Simulation summary

DFT-PBEsol run on Ca₂Al₃GaTe₈ (space group Pm) finished: E_f = -0.74 eV atom⁻¹
rSCAN run on Al₂BAs₃ (space group I-4m2), at 2 GPa finished: volume per atom = 19.3 Å^3/atom
RPA@r²SCAN run on LaZrCo₂Ge₂ (space group P-3m1) finished: E_f = -0.62 eV atom⁻¹
DFT-PBEsol run on Mg₂GeO₄ (space group I-42m) finished: lowest zone-centre optic mode frequency (negative when imaginary) = 214.2 1/cm, mean clamped-ion dielectric constant = 2.878, static refractive index n(0) averaged over directions = 1.696, Δn (ne − no) = 0.039; vs experiment: Mg2GeO4 (Fd-3m): refractive index = 1.769 (powder, at 589 nm, grain immersion in white light)
CHGNet 0.3.0 (machine-learned potential) run on Cs₂MoOF₅ (space group I4mm) finished: volume per atom = 22.6 Å^3/atom
PET-OMAD-S (machine-learned potential) run on CdPbTe2 (space group R-3m) finished: isotropic shear modulus μ (Hill approximation) = 21.13 GPa, VRH Young's modulus = 54.75 GPa, C11 = 71.15 GPa, C12 = 32.32 GPa, C13 = 31.45 GPa, C33 = 69.47 GPa
mBEEF run on macedonite (PbTiO₃), -1% uniaxial deformation along [100] finished: energy difference ΔE with respect to the unstrained lattice = 0.672 meV per atom, applied uniaxial stress (σ > 0 for tension) = -1.349 GPa
TPSS run on ordered La₂Se₂.₅S₀.₅ (space group Pm) finished: direction-averaged hole mass mh (harmonic mean) = 0.752 m_0
SevenNet-0 (machine-learned potential) run on B₂Al₄P₅As (space group P3m1) finished: E_f = -0.29 eV atom⁻¹
DFT-r2SCAN run on Y₂AgCu₃ (space group P4mm) finished: unit cell dimension a = 3.514 Å, cell parameter along the c axis = 8.951 Å, ρ = 7.157 g/cc, average nearest-neighbor distance = 2.791 Å
DFT-r2SCAN run on AuAlS₂ (space group I-42d) finished: theoretical Eg (direct) = 1.274 eV
MACE-MPA-0+D3(BJ) (machine-learned potential) run on Mg₂CdZnO₄ (space group P4mm) finished: lowest zone-centre optic mode frequency (negative when imaginary) = 84.97 1/cm